potassium aluminum tetrafluoride (R-3m), non-spin-polarized / r2SCAN meta-GGA / V/N 16 Å³/atom; vs experiment: KAlF4 (P4/mbm): volume = 13.04 Å³/atom (diffraction)
Sn$_{2}$SeS (Pmc2$_{1}$) / HSE06 with spin-orbit coupling / difference between the direct and fundamental band gaps (HSE06+SOC) 0.32 eV / decrease in the HSE06 bandgap on including SOC 0.04 eV